Relaxed structures from a DFT study of Nb on Ge's site in GeO2 (P3121)

They can include metastable forms and reference structures, such as a clean host or a free molecule. Learned potentials proposed many of the starting structures, and made any amorphous part.

A periodic cell (Ge23NbO48, charge +1), relaxed in r2SCAN with forces of up to 0.26 eV/Å left:
72
Lattice="-4.9875 -8.6387 0 -9.9751 0 0 0 0 -11.3487" pbc="T T T"
Ge -8.597 -6.254 -11.347
O -9.228 -4.681 -10.864
O -4.266 -4.587 -10.885
O -6.708 -0.47 -10.871
O -1.717 -0.36 -10.852
O -13.828 -7.243 -10.087
O -8.785 -7.31 -9.942
O -11.274 -2.981 -9.937
O -6.291 -2.967 -9.947
Ge -7.733 -8.637 -9.459
Ge -10.249 -4.33 -9.473
Nb -7.808 -0.003 -9.46
Ge -5.263 -4.306 -9.441
O -11.281 -5.664 -8.965
O -6.284 -5.657 -8.978
O -3.792 -1.329 -8.975
O -8.847 -1.393 -8.821
O -6.707 -8.276 -8.064
O -11.695 -8.17 -8.051
O -4.239 -3.957 -8.052
O -9.246 -4.051 -8.033
Ge -6.092 -6.706 -7.565
Ge -3.607 -2.385 -7.57
Ge -11.019 -6.613 -7.5
Ge -8.647 -2.523 -7.434
O -4.392 -6.937 -7.127
O -6.936 -2.632 -7.062
O -1.938 -2.629 -7.068
O -9.362 -6.92 -7.044
O -4.442 -1.678 -6.183
O -11.898 -5.979 -6.123
O -6.877 -6.002 -6.148
O -9.443 -1.749 -6.08
Ge -3.611 -6.248 -5.686
Ge -6.1 -1.932 -5.659
Ge -8.546 -6.22 -5.633
Ge -1.165 -1.94 -5.637
O -9.211 -4.653 -5.177
O -4.256 -4.684 -5.206
O -6.761 -0.368 -5.193
O -1.767 -0.351 -5.193
O -13.797 -7.317 -4.299
O -6.287 -2.983 -4.258
O -8.783 -7.28 -4.243
O -11.327 -3.003 -4.243
Ge -7.76 -8.636 -3.784
Ge -10.242 -4.309 -3.774
Ge -5.253 -4.328 -3.793
Ge -7.765 0 -3.783
O -11.274 -5.655 -3.309
O -6.333 -5.636 -3.322
O -3.791 -1.357 -3.328
O -8.805 -1.324 -3.266
O -11.75 -8.268 -2.374
O -6.755 -8.285 -2.375
O -9.246 -3.954 -2.36
O -4.22 -3.983 -2.391
Ge -11.089 -6.705 -1.907
Ge -6.15 -6.699 -1.927
Ge -8.595 -2.393 -1.879
Ge -3.554 -2.416 -1.938
O -4.454 -6.893 -1.479
O -9.431 -6.962 -1.385
O -6.909 -2.67 -1.442
O -1.887 -2.638 -1.417
O -11.924 -6.005 -0.503
O -6.927 -6.012 -0.497
O -4.373 -1.714 -0.529
O -9.378 -1.704 -0.438
Ge -3.658 -6.116 -0.128
Ge -6.028 -2.027 -0.07
Ge -11.078 -1.932 -0.001

A periodic cell (Ge23NbO48, charge -1), relaxed in r2SCAN with forces of up to 0.29 eV/Å left:
72
Lattice="-4.9875 -8.6387 0 -9.9751 0 0 0 0 -11.3487" pbc="T T T"
O -9.244 -4.682 -10.944
O -4.041 -4.647 -10.877
Ge -6.209 -2.186 -10.93
O -1.837 -0.362 -10.87
O -6.527 -0.395 -10.828
O -13.864 -7.412 -10.242
O -8.787 -7.232 -9.949
O -11.248 -2.963 -9.949
Ge -5.204 -4.06 -9.629
O -7.632 -2.158 -9.603
Ge -10.216 -4.318 -9.508
Nb -7.819 -0.124 -9.465
Ge -7.759 -8.568 -9.436
O -6.212 -5.459 -9.085
O -11.252 -5.639 -8.975
O -3.806 -1.222 -8.852
O -9.186 -0.898 -8.373
O -11.68 -8.175 -8.065
O -6.712 -8.098 -8.107
O -9.208 -4.003 -8.102
O -4.193 -3.882 -8.146
Ge -6.023 -6.528 -7.698
Ge -8.496 -2.425 -7.724
Ge -10.997 -6.643 -7.544
Ge -3.543 -2.375 -7.528
O -4.344 -6.805 -7.21
O -9.33 -6.929 -7.081
O -6.817 -2.64 -7.138
O -1.855 -2.627 -7.109
O -6.821 -5.965 -6.214
O -11.849 -6.003 -6.135
O -9.223 -2.078 -6.062
O -4.367 -1.763 -6.085
Ge -13.541 -6.276 -5.717
Ge -8.458 -6.311 -5.665
Ge -10.923 -2.069 -5.689
Ge -6.076 -1.992 -5.687
O -4.197 -4.728 -5.164
O -1.627 -0.517 -5.165
O -6.699 -0.417 -5.203
O -9.114 -4.788 -5.101
O -13.778 -7.421 -4.386
O -8.662 -7.45 -4.336
O -11.257 -3.117 -4.297
O -6.284 -3.027 -4.268
Ge -10.177 -4.388 -3.754
Ge -5.252 -4.368 -3.794
Ge -2.69 -0.173 -3.798
Ge -7.735 -0.081 -3.815
O -6.342 -5.693 -3.374
O -11.215 -5.744 -3.318
O -8.71 -1.425 -3.239
O -3.822 -1.386 -3.218
O -6.675 -8.357 -2.405
O -11.722 -8.344 -2.409
O -4.297 -4.014 -2.358
O -9.243 -3.978 -2.312
Ge -6.117 -6.75 -1.976
Ge -11.042 -6.804 -1.921
Ge -8.57 -2.431 -1.778
Ge -3.742 -2.437 -1.777
O -4.404 -6.856 -1.586
O -9.358 -7.002 -1.446
O -2.021 -2.653 -1.391
O -6.991 -2.777 -1.107
O -11.865 -6.097 -0.536
O -6.897 -6.063 -0.544
O -9.503 -1.608 -0.511
O -4.546 -1.823 -0.364
Ge -3.608 -6.203 -0.151
Ge -8.579 -6.249 -0.049
Ge -1.193 -1.921 -0.024

A periodic cell (Ge53NbO108, charge +1), relaxed in r2SCAN:
162
Lattice="7.4813 -4.3193 -11.3487 0 8.6387 -11.3487 7.4813 4.3193 11.3487" pbc="T T T"
O 8.014 2.574 -17.445
Ge 6.317 2.379 -16.993
O 5.716 3.962 -16.535
O 6.141 1.324 -15.594
O 3.686 5.664 -15.614
O 8.666 5.65 -15.643
Ge 7.203 0.001 -15.131
Ge 4.714 4.325 -15.123
Ge 9.715 4.327 -15.137
O 6.197 7.302 -14.663
O 8.669 3.001 -14.647
O 11.167 7.296 -14.647
O 8.219 0.37 -13.73
O 5.754 4.676 -13.737
O 10.737 4.681 -13.741
Ge 6.429 6.233 -13.28
Ge 8.848 1.945 -13.243
Ge 11.367 6.247 -13.24
O 5.541 1.698 -12.753
O 3.064 5.967 -12.783
O 8.094 6.008 -12.77
O 5.604 6.917 -11.865
O 8.028 2.648 -11.846
O 10.56 6.944 -11.832
Ge 8.806 -1.786 -11.467
Ge 6.356 2.407 -11.36
Ge 11.344 2.395 -11.356
Ge 3.95 6.601 -11.411
Ge 8.883 6.712 -11.35
O 8.199 -0.258 -10.884
O 5.72 3.973 -10.865
O 10.719 3.963 -10.865
O 3.264 8.16 -10.864
O 8.236 8.275 -10.866
O 13.249 8.266 -10.842
O 8.621 -2.923 -10.08
O 11.151 1.33 -9.956
O 6.147 1.372 -9.939
O 13.67 5.64 -9.925
O 3.701 5.651 -9.947
O 8.672 5.659 -9.949
Ge 7.192 0.049 -9.451
Ge 9.708 4.323 -9.462
Nb 2.167 8.638 -9.458
Ge 7.235 8.639 -9.457
Ge 12.212 8.639 -9.456
Ge 4.73 4.304 -9.441
O 6.189 -1.32 -8.986
O 3.669 2.992 -8.956
O 8.664 2.994 -8.973
O 6.177 7.316 -8.968
O 11.174 7.309 -8.967
O 1.137 7.244 -8.831
O 8.228 0.376 -8.063
O 10.719 4.681 -8.058
O 13.249 9.012 -8.071
O 3.266 9.117 -8.055
O 5.733 4.684 -8.043
O 8.237 9.003 -8.049
Ge 6.37 -2.368 -7.576
Ge 3.862 1.926 -7.557
Ge 8.86 1.946 -7.565
Ge 11.346 6.247 -7.566
Ge 6.374 6.253 -7.569
Ge 1.324 6.106 -7.445
O 8.068 -2.61 -7.119
O 5.539 1.697 -7.075
O 10.531 1.695 -7.076
O 3.034 6.012 -7.07
O 8.043 6.019 -7.074
O 13.022 6.011 -7.071
O 5.563 -1.69 -6.163
O 3.037 2.627 -6.161
O 8.036 2.632 -6.162
O 13.022 2.621 -6.159
O 10.536 6.946 -6.162
O 5.536 6.952 -6.177
O 10.545 -1.651 -6.129
Ge 3.885 -1.927 -5.673
Ge 8.858 -1.919 -5.684
Ge 1.366 2.375 -5.669
Ge 6.362 2.396 -5.676
Ge 11.347 2.391 -5.672
Ge 3.876 6.703 -5.664
Ge 8.863 6.709 -5.669
O 3.253 -0.361 -5.174
O 8.218 -0.355 -5.208
O 0.737 3.951 -5.183
O 5.725 3.963 -5.189
O 10.716 3.959 -5.186
O 3.226 8.275 -5.208
O 8.229 8.276 -5.178
O 1.187 1.32 -4.265
O 6.171 1.34 -4.271
O 11.154 1.326 -4.275
O 3.673 5.651 -4.266
O 8.666 5.653 -4.268
O 6.196 9.976 -4.25
Ge 2.234 -0.007 -3.776
Ge 7.222 0.013 -3.794
Ge 12.195 -0.005 -3.79
Ge 4.722 4.32 -3.783
Ge 9.706 4.32 -3.782
Ge 7.221 8.627 -3.771
O 3.673 2.99 -3.299
O 8.666 2.986 -3.296
O 13.623 2.996 -3.317
O 6.171 7.3 -3.293
O 11.154 7.314 -3.289
O 8.667 11.628 -3.268
O 3.229 0.365 -2.359
O 8.231 0.363 -2.388
O 13.199 0.358 -2.38
O 5.727 4.677 -2.377
O 10.717 4.681 -2.379
O 8.219 8.995 -2.358
Ge 3.876 1.937 -1.901
Ge 8.863 1.931 -1.895
Ge 13.799 1.941 -1.919
Ge 6.363 6.244 -1.889
Ge 11.347 6.248 -1.892
Ge 8.859 10.558 -1.88
O 0.533 1.743 -1.465
O 5.536 1.687 -1.387
O 10.536 1.692 -1.402
O 3.037 6.012 -1.403
O 8.036 6.006 -1.401
O 5.564 10.329 -1.4
O 3.035 2.627 -0.494
O 8.043 2.62 -0.489
O 13.022 2.627 -0.492
O 5.54 6.942 -0.489
O 10.531 6.943 -0.487
O 8.069 11.247 -0.443
Ge 6.373 2.386 0.005
Ge 11.346 2.392 0.002
Ge 8.86 6.694 0.001
Ge 6.371 11.008 0.012
O 5.732 3.955 0.478
O 10.717 3.958 0.492
O 8.227 8.263 0.498
O 6.176 1.323 1.403
O 11.174 1.33 1.404
O 8.664 5.647 1.409
Ge 4.73 4.336 1.876
Ge 9.708 4.316 1.897
Ge 7.192 8.59 1.887
O 3.698 2.992 2.385
O 8.672 2.981 2.385
O 6.147 7.268 2.376
O 5.721 4.666 3.299
O 10.721 4.677 3.299
O 8.2 8.897 3.319
Ge 8.882 1.928 3.786
Ge 3.948 2.038 3.844
Ge 6.356 6.232 3.796
O 5.602 1.721 4.301
O 10.559 1.694 4.269
O 8.028 5.99 4.283
O 8.092 2.63 5.206
Ge 6.427 2.406 5.715
O 5.751 3.963 6.171

A periodic cell (Ge53NbO108, charge -1), relaxed in r2SCAN:
162
Lattice="7.4813 -4.3193 -11.3487 0 8.6387 -11.3487 7.4813 4.3193 11.3487" pbc="T T T"
O 8.232 3.456 -19.763
O 8.199 2.298 -17.431
Ge 6.499 2.33 -17.059
O 5.885 3.916 -16.553
O 6.167 1.289 -15.659
O 3.762 5.589 -15.66
O 8.641 5.63 -15.674
Ge 7.215 -0.029 -15.164
Ge 4.832 4.27 -15.182
Ge 9.681 4.31 -15.159
O 8.644 2.985 -14.651
O 11.13 7.324 -14.658
O 6.094 7.339 -14.539
O 8.224 0.345 -13.754
O 5.76 4.665 -13.742
O 10.66 4.706 -13.738
Ge 8.86 1.913 -13.267
Ge 11.286 6.273 -13.244
Ge 6.238 6.25 -13.125
O 5.58 1.693 -12.752
O 7.965 6.07 -12.745
O 3.007 5.876 -12.444
O 10.467 6.989 -11.856
O 8.084 2.579 -11.833
O 5.445 6.836 -11.694
Ge 8.821 -1.827 -11.485
Ge 11.335 2.429 -11.376
Ge 8.793 6.745 -11.351
Ge 13.792 6.753 -11.37
Ge 6.397 2.403 -11.345
O 8.247 -0.285 -10.877
O 5.868 3.986 -10.883
O 10.709 3.998 -10.88
Ge 3.786 6.481 -10.925
O 13.159 8.314 -10.862
O 3.432 8.277 -10.829
O 8.181 8.317 -10.841
O 8.592 -3.003 -10.197
O 6.158 1.332 -9.958
O 11.155 1.386 -9.96
O 13.653 5.673 -9.982
O 8.667 5.701 -9.93
Ge 4.742 4.586 -9.621
O 2.353 6.526 -9.609
Ge 7.227 0.034 -9.464
Ge 9.72 4.373 -9.462
Nb 2.142 8.545 -9.471
Ge 7.203 8.712 -9.426
Ge 12.17 8.692 -9.449
O 3.738 3.192 -9.057
O 6.206 -1.317 -8.995
O 8.686 3.038 -8.961
O 11.146 7.352 -8.955
O 6.138 7.429 -8.881
O 8.235 0.407 -8.061
O 3.325 0.521 -8.134
O 10.75 4.728 -8.07
O 5.765 4.763 -8.14
O 3.257 9.129 -8.061
O 8.26 9.091 -8.059
O 13.152 9.07 -8.035
Ge 3.938 2.117 -7.68
Ge 1.437 6.258 -7.734
Ge 6.397 -2.356 -7.579
Ge 8.874 1.973 -7.568
Ge 11.389 6.291 -7.559
Ge 6.37 6.29 -7.539
O 8.097 -2.51 -7.145
O 10.551 1.72 -7.093
O 5.584 1.787 -7.128
O 3.111 6.048 -7.138
O 8.06 6.097 -7.072
O 13.068 6.054 -7.112
O 3.087 2.677 -6.224
O 13.05 2.654 -6.19
O 10.565 6.978 -6.155
O 5.614 -1.676 -6.15
O 10.55 -1.629 -6.129
O 8.067 2.63 -6.142
O 5.556 6.932 -6.108
Ge 3.941 -1.939 -5.667
Ge 8.866 -1.897 -5.675
Ge 1.437 2.347 -5.709
Ge 6.382 2.394 -5.68
Ge 11.38 2.41 -5.693
Ge 3.854 6.703 -5.692
Ge 8.889 6.758 -5.662
O 3.311 -0.382 -5.161
O 0.763 3.872 -5.174
O 5.764 3.968 -5.187
O 10.733 3.97 -5.201
O 3.253 8.281 -5.182
O 8.204 -0.366 -5.126
O 8.275 8.324 -5.141
O 1.226 1.246 -4.34
O 6.157 1.32 -4.293
O 11.17 1.347 -4.297
O 3.665 5.648 -4.283
O 8.695 5.676 -4.279
O 6.22 10.02 -4.253
Ge 2.285 -0.038 -3.768
Ge 12.187 0.002 -3.796
Ge 4.726 4.332 -3.806
Ge 9.733 4.341 -3.793
Ge 7.163 -0.018 -3.735
Ge 7.252 8.688 -3.745
O 11.238 7.277 -3.352
O 3.704 2.983 -3.321
O 8.672 3.023 -3.303
O 13.587 3.003 -3.334
O 6.191 7.353 -3.299
O 8.813 11.544 -3.233
O 3.252 0.383 -2.357
O 8.2 0.402 -2.364
O 13.189 0.364 -2.384
O 5.729 4.712 -2.401
O 10.745 4.69 -2.39
O 8.21 9.029 -2.305
Ge 3.892 1.948 -1.9
Ge 8.845 1.968 -1.9
Ge 13.797 1.953 -1.936
Ge 6.359 6.279 -1.908
Ge 11.402 6.258 -1.921
Ge 8.916 10.557 -1.76
O 0.545 1.82 -1.556
O 5.564 1.741 -1.396
O 10.523 1.726 -1.416
O 3.063 6.027 -1.434
O 8.03 6.017 -1.424
O 5.479 10.357 -1.405
O 10.546 6.976 -0.553
O 13.02 2.628 -0.501
O 3.041 2.686 -0.536
O 8.045 2.674 -0.49
O 5.53 6.98 -0.514
O 7.969 11.396 -0.51
Ge 8.875 6.751 -0.059
Ge 6.371 2.446 0.005
Ge 11.338 2.425 -0.014
O 8.209 8.308 0.415
O 5.713 4.012 0.465
O 10.72 4.001 0.454
O 6.198 1.438 1.442
O 11.131 1.382 1.395
O 8.69 5.719 1.363
Ge 7.219 8.655 1.838
Ge 4.724 4.385 1.881
Ge 9.753 4.415 1.876
O 6.181 7.319 2.337
O 3.683 3.066 2.406
O 8.711 3.1 2.412
O 8.213 8.994 3.242
O 5.748 4.725 3.278
Ge 3.912 2.028 3.816
Ge 8.907 2.01 3.785
Ge 6.4 6.291 3.756
O 8.069 6.01 4.232
O 5.584 1.757 4.286
O 10.582 1.759 4.255
O 8.091 2.671 5.209
Ge 6.419 2.427 5.691
O 5.749 3.984 6.168

A periodic cell (Ge23NbO48, charge +1), relaxed in HSE06:
72
Lattice="-4.9875 -8.6387 0 -9.9751 0 0 0 0 -11.3487" pbc="T T T"
Ge -8.609 -6.278 -11.347
O -4.26 -4.641 -10.858
O -9.225 -4.736 -10.832
O -6.708 -0.515 -10.849
O -1.714 -0.414 -10.822
O -13.794 -7.273 -10.112
O -8.741 -7.34 -9.972
O -11.228 -3.011 -9.967
O -6.25 -2.998 -9.979
Ge -10.222 -4.33 -9.471
Nb -7.786 -0.004 -9.459
Ge -2.72 0.001 -9.458
Ge -5.235 -4.306 -9.443
O -11.24 -5.635 -8.934
O -6.239 -5.627 -8.949
O -3.749 -1.301 -8.946
O -8.812 -1.366 -8.8
O -6.705 -8.221 -8.093
O -11.694 -8.125 -8.074
O -9.242 -3.997 -8.059
O -4.237 -3.902 -8.083
Ge -6.103 -6.682 -7.565
Ge -3.62 -2.361 -7.569
Ge -11.036 -6.591 -7.496
Ge -8.657 -2.5 -7.438
O -4.437 -6.913 -7.094
O -9.411 -6.891 -7.015
O -6.98 -2.61 -7.031
O -1.984 -2.604 -7.039
O -11.944 -6 -6.151
O -6.924 -6.026 -6.177
O -4.488 -1.699 -6.212
O -9.485 -1.78 -6.109
Ge -3.624 -6.268 -5.681
Ge -6.111 -1.952 -5.658
Ge -8.559 -6.24 -5.633
Ge -1.176 -1.964 -5.637
O -4.257 -4.735 -5.175
O -6.756 -0.419 -5.161
O -1.759 -0.404 -5.163
O -9.207 -4.703 -5.146
O -13.754 -7.346 -4.326
O -8.736 -7.309 -4.275
O -11.286 -3.033 -4.273
O -6.242 -3.007 -4.287
Ge -7.731 -8.636 -3.785
Ge -10.22 -4.31 -3.775
Ge -5.23 -4.327 -3.792
Ge -7.741 0 -3.783
O -11.228 -5.632 -3.281
O -6.292 -5.606 -3.292
O -3.744 -1.328 -3.296
O -8.761 -1.296 -3.24
O -11.746 -8.219 -2.404
O -6.749 -8.232 -2.405
O -9.247 -3.903 -2.39
O -4.218 -3.932 -2.421
Ge -11.099 -6.686 -1.908
Ge -6.161 -6.674 -1.927
Ge -8.609 -2.373 -1.883
Ge -3.568 -2.395 -1.936
O -4.497 -6.863 -1.452
O -9.476 -6.94 -1.355
O -6.956 -2.646 -1.413
O -1.934 -2.612 -1.389
O -4.423 -1.743 -0.557
O -11.968 -6.027 -0.535
O -6.973 -6.036 -0.526
O -9.422 -1.727 -0.47
Ge -3.669 -6.137 -0.125
Ge -6.046 -2.048 -0.073
Ge -11.089 -1.955 -0.001

A periodic cell (Ge23NbO48, charge -1), relaxed in HSE06 with forces of up to 0.37 eV/Å left:
72
Lattice="-4.9875 -8.6387 0 -9.9751 0 0 0 0 -11.3487" pbc="T T T"
Ge -6.214 -2.207 -10.963
O -9.244 -4.741 -10.914
O -4.065 -4.711 -10.848
O -6.501 -0.421 -10.82
O -1.812 -0.415 -10.836
O -13.821 -7.455 -10.251
O -8.745 -7.275 -9.981
O -11.205 -2.997 -9.985
Ge -5.203 -4.068 -9.641
O -7.596 -2.139 -9.62
Ge -10.189 -4.319 -9.508
Nb -7.777 -0.142 -9.456
Ge -7.721 -8.571 -9.441
O -6.192 -5.434 -9.048
O -11.206 -5.61 -8.942
O -3.75 -1.191 -8.829
O -9.128 -0.885 -8.352
O -4.2 -3.825 -8.186
O -11.657 -8.143 -8.087
O -6.697 -8.052 -8.146
O -9.2 -3.947 -8.135
Ge -6.039 -6.506 -7.692
Ge -8.525 -2.4 -7.691
Ge -11.013 -6.627 -7.543
Ge -3.557 -2.358 -7.542
O -4.397 -6.775 -7.165
O -6.874 -2.613 -7.111
O -1.905 -2.611 -7.074
O -9.375 -6.892 -7.049
O -11.892 -6.031 -6.164
O -6.875 -5.97 -6.248
O -9.294 -2.097 -6.072
O -4.41 -1.788 -6.129
Ge -13.552 -6.295 -5.709
Ge -8.476 -6.31 -5.669
Ge -10.965 -2.093 -5.677
Ge -6.084 -2.008 -5.694
O -6.695 -0.468 -5.175
O -9.11 -4.821 -5.063
O -4.188 -4.778 -5.129
O -1.629 -0.564 -5.123
O -13.734 -7.452 -4.412
O -8.621 -7.461 -4.376
O -11.24 -3.156 -4.315
O -6.241 -3.058 -4.313
Ge -10.164 -4.389 -3.752
Ge -5.226 -4.365 -3.795
Ge -2.672 -0.15 -3.792
Ge -7.709 -0.082 -3.814
O -11.18 -5.718 -3.281
O -6.299 -5.661 -3.342
O -8.656 -1.404 -3.215
O -3.775 -1.348 -3.196
O -11.717 -8.291 -2.444
O -6.676 -8.295 -2.432
O -4.28 -3.96 -2.4
O -9.244 -3.938 -2.345
Ge -6.126 -6.72 -1.969
Ge -11.062 -6.782 -1.914
Ge -8.578 -2.424 -1.791
Ge -3.735 -2.414 -1.793
O -4.448 -6.826 -1.54
O -9.412 -6.984 -1.413
O -2.051 -2.635 -1.357
O -7.037 -2.772 -1.101
O -11.913 -6.115 -0.557
O -6.948 -6.082 -0.569
O -9.538 -1.641 -0.553
O -4.572 -1.862 -0.41
Ge -3.62 -6.234 -0.128
Ge -8.595 -6.28 -0.047
Ge -1.19 -1.945 -0.024

A periodic cell (Ge23NbO48, net moment 1 μB), relaxed in HSE06 with forces of up to 0.18 eV/Å left:
72
Lattice="-4.9875 -8.6387 0 -9.9751 0 0 0 0 -11.3487" pbc="T T T"
Ge -11.072 -2.006 -11.317
O -4.309 -4.633 -10.904
O -6.578 -0.318 -10.925
O -9.222 -4.755 -10.786
O -1.695 -0.457 -10.815
O -13.916 -7.308 -10.159
O -8.709 -7.355 -9.987
O -11.262 -3.093 -9.966
O -6.245 -2.895 -9.99
Ge -5.259 -4.242 -9.492
Nb -7.766 -0.014 -9.463
Ge -2.684 0 -9.459
Ge -10.246 -4.396 -9.422
O -11.238 -5.737 -8.926
O -6.277 -5.544 -8.95
O -3.716 -1.288 -8.932
O -8.942 -1.333 -8.748
O -6.688 -8.179 -8.1
O -4.237 -3.884 -8.127
O -11.569 -8.324 -8.003
O -9.292 -4.01 -8.01
Ge -6.09 -6.63 -7.596
Ge -3.624 -2.359 -7.567
Ge -11.033 -6.747 -7.504
Ge -8.703 -2.47 -7.464
O -4.431 -6.883 -7.12
O -9.376 -6.886 -7.022
O -7.023 -2.641 -7.037
O -2.001 -2.62 -7.008
O -11.921 -6.059 -6.17
O -6.906 -6.01 -6.182
O -4.512 -1.707 -6.221
O -9.478 -1.835 -6.043
Ge -13.58 -6.273 -5.704
Ge -6.148 -1.949 -5.696
Ge -8.545 -6.228 -5.644
Ge -1.173 -1.989 -5.611
O -4.231 -4.736 -5.192
O -6.768 -0.423 -5.15
O -1.754 -0.422 -5.152
O -9.187 -4.706 -5.109
O -13.774 -7.355 -4.352
O -8.727 -7.311 -4.29
O -6.239 -3.002 -4.314
O -11.298 -3.06 -4.247
Ge -12.749 -8.638 -3.784
Ge -7.73 -8.635 -3.784
Ge -5.218 -4.313 -3.819
Ge -10.209 -4.321 -3.747
O -11.226 -5.634 -3.254
O -6.303 -5.576 -3.316
O -3.732 -1.327 -3.282
O -8.783 -1.284 -3.213
O -4.194 -3.929 -2.459
O -11.754 -8.214 -2.419
O -6.745 -8.21 -2.416
O -9.219 -3.9 -2.375
Ge -6.157 -6.647 -1.952
Ge -11.135 -6.688 -1.872
Ge -8.588 -2.366 -1.862
Ge -3.547 -2.408 -1.927
O -4.489 -6.811 -1.514
O -6.928 -2.587 -1.399
O -1.909 -2.626 -1.386
O -9.498 -6.93 -1.349
O -6.988 -6.018 -0.556
O -12.01 -5.996 -0.53
O -4.38 -1.752 -0.55
O -9.41 -1.756 -0.442
Ge -3.711 -6.172 -0.096
Ge -6.037 -1.895 -0.07
Ge -8.613 -6.279 0

A periodic cell (Ge23NbO48, charge +1), relaxed in DD-RSH-CAM with forces of up to 0.11 eV/Å left:
72
Lattice="-4.9875 -8.6387 0 -9.9751 0 0 0 0 -11.3487" pbc="T T T"
O -9.221 -4.787 -10.799
O -4.252 -4.698 -10.829
O -6.707 -0.561 -10.823
O -1.711 -0.466 -10.789
O -13.757 -7.302 -10.139
O -8.698 -7.368 -10.007
O -11.184 -3.038 -10
O -6.209 -3.033 -10.011
Ge -10.197 -4.327 -9.469
Nb -7.76 -0.004 -9.458
Ge -2.698 0.001 -9.458
Ge -5.21 -4.309 -9.445
O -11.199 -5.6 -8.901
O -6.196 -5.6 -8.915
O -3.707 -1.272 -8.911
O -8.775 -1.336 -8.774
O -6.702 -8.17 -8.126
O -11.692 -8.078 -8.099
O -9.235 -3.94 -8.088
O -4.232 -3.852 -8.116
Ge -6.112 -6.664 -7.563
Ge -3.631 -2.343 -7.567
Ge -11.052 -6.571 -7.496
Ge -8.662 -2.475 -7.443
O -4.48 -6.891 -7.059
O -9.459 -6.863 -6.982
O -7.02 -2.591 -6.995
O -2.03 -2.583 -7.005
O -11.989 -6.022 -6.184
O -6.97 -6.047 -6.209
O -4.533 -1.721 -6.244
O -9.529 -1.805 -6.141
Ge -3.634 -6.285 -5.679
Ge -6.12 -1.969 -5.656
Ge -8.571 -6.255 -5.635
Ge -1.186 -1.983 -5.636
O -4.256 -4.785 -5.14
O -9.205 -4.748 -5.116
O -6.752 -0.468 -5.125
O -1.757 -0.454 -5.129
O -13.712 -7.373 -4.357
O -8.693 -7.336 -4.309
O -11.247 -3.06 -4.304
O -6.199 -3.033 -4.318
Ge -7.71 -8.637 -3.785
Ge -10.201 -4.31 -3.776
Ge -5.211 -4.327 -3.79
Ge -7.721 0 -3.783
O -6.254 -5.579 -3.261
O -3.702 -1.302 -3.262
O -11.187 -5.606 -3.249
O -8.721 -1.268 -3.209
O -4.216 -3.888 -2.451
O -11.742 -8.17 -2.44
O -6.746 -8.182 -2.438
O -9.246 -3.853 -2.425
Ge -11.109 -6.669 -1.911
Ge -6.172 -6.655 -1.929
Ge -8.62 -2.356 -1.886
Ge -3.58 -2.381 -1.934
O -4.541 -6.838 -1.421
O -7 -2.625 -1.381
O -1.98 -2.59 -1.357
O -9.521 -6.918 -1.323
O -7.019 -6.057 -0.56
O -12.008 -6.046 -0.572
O -4.471 -1.771 -0.589
O -9.465 -1.748 -0.506
Ge -3.675 -6.162 -0.122
Ge -6.062 -2.068 -0.073
Ge -8.62 -6.296 0
Ge -11.098 -1.974 -0.003

A periodic cell (Ge23NbO48, charge -1), relaxed in DD-RSH-CAM with forces of up to 0.24 eV/Å left:
72
Lattice="-4.9875 -8.6387 0 -9.9751 0 0 0 0 -11.3487" pbc="T T T"
Ge -6.185 -2.186 -11.066
O -6.392 -0.399 -10.888
O -9.235 -4.781 -10.85
O -4.106 -4.849 -10.798
O -1.759 -0.451 -10.802
O -13.712 -7.566 -10.277
O -8.669 -7.302 -10.005
O -11.174 -3.022 -10.029
O -7.493 -2.142 -9.803
Ge -5.232 -4.086 -9.69
Ge -10.172 -4.302 -9.489
Nb -7.648 -0.233 -9.514
Ge -7.66 -8.568 -9.444
O -6.196 -5.404 -9.001
O -11.16 -5.579 -8.902
O -3.668 -1.168 -8.82
O -4.241 -3.777 -8.255
O -8.987 -0.937 -8.347
O -11.554 -8.163 -8.158
O -6.668 -8.011 -8.168
O -9.229 -3.853 -8.133
Ge -6.058 -6.481 -7.68
Ge -11.007 -6.651 -7.568
Ge -3.6 -2.357 -7.583
Ge -8.666 -2.373 -7.486
O -4.449 -6.756 -7.134
O -9.393 -6.821 -7.033
O -7.017 -2.584 -7.023
O -2.004 -2.62 -7.004
O -6.914 -5.985 -6.255
O -11.925 -6.128 -6.212
O -4.491 -1.801 -6.215
O -9.47 -2.062 -5.979
Ge -13.557 -6.328 -5.72
Ge -8.5 -6.274 -5.669
Ge -6.106 -2.021 -5.69
Ge -11.127 -2.121 -5.596
O -4.158 -4.835 -5.11
O -1.729 -0.606 -5.05
O -6.692 -0.515 -5.126
O -9.129 -4.812 -5.04
O -13.7 -7.477 -4.442
O -8.625 -7.419 -4.394
O -6.18 -3.102 -4.36
O -11.296 -3.225 -4.291
Ge -5.173 -4.368 -3.807
Ge -7.697 -0.073 -3.805
Ge -2.724 -0.081 -3.755
Ge -10.168 -4.391 -3.737
O -11.115 -5.73 -3.253
O -6.224 -5.629 -3.3
O -8.633 -1.372 -3.202
O -3.777 -1.286 -3.152
O -11.723 -8.244 -2.466
O -4.215 -3.912 -2.465
O -6.731 -8.204 -2.439
O -9.257 -3.881 -2.374
Ge -11.062 -6.779 -1.896
Ge -6.128 -6.682 -1.945
Ge -8.572 -2.401 -1.815
Ge -3.698 -2.401 -1.823
O -4.494 -6.858 -1.481
O -9.444 -6.954 -1.363
O -2.045 -2.573 -1.358
O -7.018 -2.707 -1.187
O -11.957 -6.12 -0.596
O -6.989 -6.057 -0.594
O -9.539 -1.682 -0.583
O -4.55 -1.932 -0.444
Ge -13.588 -6.318 -0.104
Ge -8.595 -6.282 -0.028
Ge -1.163 -1.953 -0.028
